DFT results

r2SCAN meta-GGA run on TiZr2N (Immm) finished: min. optical phonon freq. at Γ (imag. as negative) = 169.4 cm-1
r²SCAN+rVV10 run on β-lead dioxide (P42/mnm), -1.5% uniaxial strain along [100] (remark: doubtful: the cells may differ in a second way, such as a distortion that only some of them made, so their differences needn't come from the stated change) finished: elastic strain energy = -0.196 meV per atom, applied uniaxial stress (σ > 0 for tension) = -0.487 GPa
r²SCAN+D4 run on B4Se4Cl3F (Amm2) finished: atomic volume = 24 A^3/atom
HSE06 hybrid DFT run on NaCl-type barium oxide, +1.5% shear strain between [001] and [110] finished: ⟨d_NN⟩ = 2.765 Å, distance from barium to the closest atom in its first coordination shell = 2.765 Å, maximum distance from Ba to its first-shell neighbors = 2.765 Å
rigid-ion Morse (force field) run on CaZn3O4 (Amm2) finished: G_H = 17.53 GPa, Young's modulus E in the Hill approximation = 49.93 GPa, Hill-averaged Poisson ratio = 0.424, aggregate compressional wave velocity V_P = 5.424 km s⁻¹, transverse acoustic velocity v_T in polycrystalline form = 1.967 km s⁻¹, Θ_D (elastic) = 277.6 K
DFT (PBEsol) run on NbRuSi (P-6m2), +3% biaxial strain in the (10-10) plane finished: near-Fermi-level density of states (DOS, window half-width ≈ 0.2 eV) = 0.576 states/eV per atom, average Fermi velocity = 4.894 10⁵ m/s, elastic strain energy = 29.71 meV per atom, mean in-plane normal stress in the tension-positive convention = 10.30 GPa
r²SCAN+D3(BJ) run on 2H-WSe2 (P63/mmc) finished: atomic volume = 21 A^3/atom [observed: volume 20.26 Å³/atom (diffraction)]
r2SCAN meta-GGA run on MgLa3O (Pm-3m) finished: aggregate compressional wave velocity V_P = 4.308 km s⁻¹, transverse acoustic velocity v_T in polycrystalline form = 2.493 km s⁻¹, Θ_D (elastic) = 275.1 K